[PET-OMat-S+D3(BJ) (machine-learned potential)] Sn4SiCGe4 (P1), at 2 GPa: volume = 23.2 Å³ per atom
[PET-OMat-S (machine-learned potential)] A15 triniobium tin: volume = 18.9 Å³ per atom; vs experimental value: volume = 18.64 Å³/atom (diffraction)
[PBEsol] Yb6TaO12 (R-3): volume = 12.6 Å³ per atom
[PBEsol] Li2SiSe2S (Cmc21): volume = 21.4 Å³ per atom